DFT results

tetragonal PtPd₂NiSi₄ (space group P4mm), -1.2% biaxial strain in the (001) plane / GGA-PBEsol / a-axis length 3.272 Å / lattice parameter c 9.910 Å / density 9.063 g/cm³ / mean nearest-neighbor separation 2.410 Å / shortest Pd–neighbor distance in the first coordination shell 2.448 Å / longest Pd bond length in the first coordination shell 2.869 Å
La2RuAlO6 (space group P4/mmm), at 5 GPa / GGA-PBE / a-axis length 3.870 Å / lattice parameter c 7.715 Å / density 7.214 g/cm³ / mean nearest-neighbor separation 2.062 Å / average Ru-site bond length (6 nearest neighbors) 1.962 Å
MgZnSe2 (space group P63mc), +2.4% biaxial strain in the (0001) plane / GGA-PBE / a-axis length 4.247 Å / lattice parameter c 13.32 Å / density 3.951 g/cm³ / mean nearest-neighbor separation 2.531 Å / shortest Zn–neighbor distance in the first coordination shell 2.488 Å / longest Zn bond length in the first coordination shell 2.565 Å
monoclinic La₄PdNiO₈ (space group C2/m) / GGA-PBE (remark: not the ground state) / a-axis length 13.44 Å / lattice parameter b 3.930 Å / lattice parameter c 8.108 Å / density 6.689 g/cm³ / mean nearest-neighbor separation 2.145 Å / interaxial angle β in the conventional cell 100.1 °
monoclinic Li₂NiTiS₄ (space group P2/m) / GGA-PBEsol / a-axis length 5.942 Å / lattice parameter b 3.367 Å / lattice parameter c 6.075 Å / density 3.404 g/cm³ / mean nearest-neighbor separation 2.369 Å / interaxial angle β in the conventional cell 93.46 °
trigonal TiNb₂CN₂ (space group P3m1), -2.4% uniaxial strain along [11-20] / r²SCAN / a-axis length 3.074 Å / lattice parameter c 7.767 Å / density 7.255 g/cm³ / mean nearest-neighbor separation 2.164 Å / shortest Nb–neighbor distance in the first coordination shell 2.181 Å / longest Nb bond length in the first coordination shell 2.233 Å
ScGe (space group Cmcm), +0.5% biaxial strain in the (100) plane / GGA-PBEsol / a-axis length 3.956 Å / lattice parameter b 10.06 Å / lattice parameter c 3.761 Å / density 5.219 g/cm³ / mean nearest-neighbor separation 2.679 Å / shortest Sc–neighbor distance in the first coordination shell 2.750 Å; vs measured: ScGe (Cmcm): a = 4.007, b = 10.06, c = 3.762 Å (powder, diffraction, on the paper's own axes)
monoclinic KY₂AgO₄ (space group C2/m), -0.8% biaxial strain in the (010) plane / GGA-PBEsol / a-axis length 11.69 Å / lattice parameter b 3.445 Å / lattice parameter c 5.919 Å / density 5.503 g/cm³ / mean nearest-neighbor separation 2.338 Å / shortest Ag–neighbor distance in the first coordination shell 2.625 Å